DFT (PBEsol) predicts that Ba3ZrRu2O9 (P4/mmm) has a cell volume per atom of 13.3 A^3/atom. Experiment gives Ba3ZrRu2O9 (P63/mmc) a volume of 13.76 Å³/atom (diffraction). DFT (r2SCAN) predicts that Pb2ZrTiO6 (I4mm) (-0.8% biaxial strain in the (001) plane) (remark: doubtful) has a c of 8.487 angstrom, a shortest Zr–X distance (X in the first shell) of 1.938 angstrom, a distance from zirconium to the furthest atom in its first coordination sphere of 2.450 angstrom and an ε_⊥ (normal to the (001) plane) of 1.458 %.